Simulation summary

DFT-PBEsol predicts that a neutral Mg-site vacancy in MgCdTe₂ (P3m1) (36-atom simulation cell, with respect to the elemental phases) has a defect formation energy of 3.7 eV. In the lab, W (Im-3m) shows a plasma energy of 6.4 eV. In the lab, W (Im-3m) shows a product of resistivity and mean free path of 10.1 10⁻¹⁶ Ω m² (film, by Fuchs' model, Fuchs-Sondheimer fit of resistivity against thickness). DFT-r2SCAN predicts that W (Im-3m) has a DOS near EF (about ±0.4 eV) of 0.428 states/eV per atom, an orientationally averaged unscreened plasma frequency of 7.663 eV and a ρ0λ averaged over transport directions of 8.660 10⁻¹⁶ Ω m². DFT-PBEsol gives a (112̄0)-oriented 2H-NbLiS₂ surface (thickness t = 6.7 Å) an ionization energy of 4.0 eV. DFT (LDA) gives Sb substituting for Si in 3C-SiC (F-43m) (1 in 27) an energy of substitution of 4.1 eV. PET-OMAD-S (machine-learned potential) gives Al substituting for Si (next to 2 Co and 2 Ni) in CoNi2Si6 (Immm) (1 in 24) an energy of substitution of -0.2 eV. PW91 predicts that the (110) surface of SnSiO4 (C2221) (10.2 Å film) has an ionization energy of 8.4 eV. rev-vdW-DF2 predicts that a nanosheet of 2H-WTe₂ (1-layer-thick film) has a cleavage energy of 0.4 J/m2. DFT (LDA) predicts that a nanosheet of TaHf₂S₂Se₄ (Cm) (1-layer-thick film) has a DOS near EF (about ±0.2 eV) of 0.319 states/eV per atom.